DFT results

compound, space group, case, method, remark, result, lab value
AgAl2NaO4, Pc, -, DFT-HSE06, -, E_f -2.33 eV per atom, -
LiNiSb, F-43m, -, HSEsol, -, ρ 6.43 g cm⁻³; E_hull (compound itself excluded from the hull) 132 meV atom⁻¹, -
AcAsS, P21/m, -, "r2SCAN, harmonic", -, "r2SCAN-calculated lowest optical vibrational frequency at Γ (minus sign for imaginary modes) 57 1/cm; highest Γ-point phonon frequency without LO-TO splitting (r2SCAN) 240 1/cm; lowest cell-doubling phonon frequency (r2SCAN, negative if imaginary) 35 1/cm; largest-magnitude imaginary frequency in the r2SCAN phonon spectrum (shown as negative, 0 if none) 0 1/cm; highest frequency in the r²SCAN phonon dispersion 270 1/cm; average phonon frequency ⟨ω⟩ calculated with r2SCAN 151 1/cm", -
Ba3FN2O2P, C2/c, -, DFT-r2SCAN, -, magnetic moment 0.00 Bohr magnetons per atom, -
W3Si8N14, P-6m2, -, DFT-HSE06, -, theoretical bandgap energy 1.41 eV, -
BaN2O4SrTa2, Cmc21, -, r2SCAN+rVV10, -, ρ 8.07 g cm⁻³; E_hull (compound itself excluded from the hull) 74 meV atom⁻¹; crystal binding energy relative to isolated atoms 6.85 eV per atom, -
SbSn2Te, R-3m, -, RPBE, on (0001), zero-charge potential calculated with the RPBE functional -0.02 V; double-layer capacitance (RPBE) 13.4 μF/cm², -
BaF4Zn, Cmc21, -, DFT-r2SCAN, -, mean atomic volume 14.8 Å³/atom, "volume 14.83 Å³/atom (150 K, diffraction)"
BeCoSi, Pnma, -, DFT-r2SCAN, -, ρ 4.91 g cm⁻³; crystal binding energy relative to isolated atoms 4.59 eV per atom; electronic density of states at the Fermi level N(EF) 0.517 per eV per atom, -
CuO3Ta, P21/c, without spin polarization, r2SCAN+U+rVV10, -, mean atomic volume 12.0 Å³/atom, -
Ba15BiCu8O48W8, Pm, -, r2SCAN+U, -, ρ 7.67 g cm⁻³; E_hull (compound itself excluded from the hull) 23 meV atom⁻¹; electronic density of states at the Fermi level N(EF) 0.09 per eV per atom, -
As2Ca2SZn2, R-3m, neutral sulfur vacancy defect, r2SCAN+rVV10, -, vacancy-induced Δμ_tot 0.00 μ_B, -
Cu2Te4W, I-42m, -, r2SCAN+rVV10, -, theoretical minimum direct band gap 0.92 eV, -
CO2Ta2Ti, Amm2, (010) face, DFT-r2SCAN, -, workfunction 4.13 eV, -
Ba2O3Zn, C2/c, -, DFT-HSE06, -, theoretical minimum direct band gap 4.42 eV, -
Al2LiRu, P4/mmm, -, DFT-PBEsol, -, ρ 4.86 g cm⁻³; E_hull (compound itself excluded from the hull) 41 meV atom⁻¹; electronic density of states at the Fermi level N(EF) 0.25 per eV per atom, -